formula	symmetry	functional	result	expt.
L21 Co2FeGe	-	r2SCAN+D4	E_f -0.22 eV/atom	formation enthalpy -46.39 kJ/mol (powder, 298 K, high-temperature direct synthesis calorimetry)
phenakite (Be2SiO4)	-	LAK	E_f -2.98 eV/atom	formation enthalpy -2117 kJ/mol, or -3.134 eV/atom (298 K)
chalcopyrite CdGeAs2	-	r2SCAN+D3	longitudinal sound velocity 4.35 km s⁻¹; speed of sound (shear) 2.37 km s⁻¹; characteristic Debye temperature Θ 267 K	longitudinal speed of sound 3.78 km/s, Debye temperature 253 K (single crystal)
Eu2W3O12	C2/c	PBE0	total magnetic moment per atom 0.71 Bohr magnetons per atom	-
V2GeC	P63/mmc	rev-vdW-DF2	incompressibility 187 GPa	bulk modulus 165 GPa (MAX phase)
Pb3BiV3O12	Cc	r2SCAN0	E_f -2.09 eV/atom	-
B20 CoSi	P213	r2SCAN+rVV10	incompressibility 251 GPa	bulk modulus 207 GPa
Bi3FeMo2O12	C2/c	B3LYP	Fe spin moment 3.82 μB	-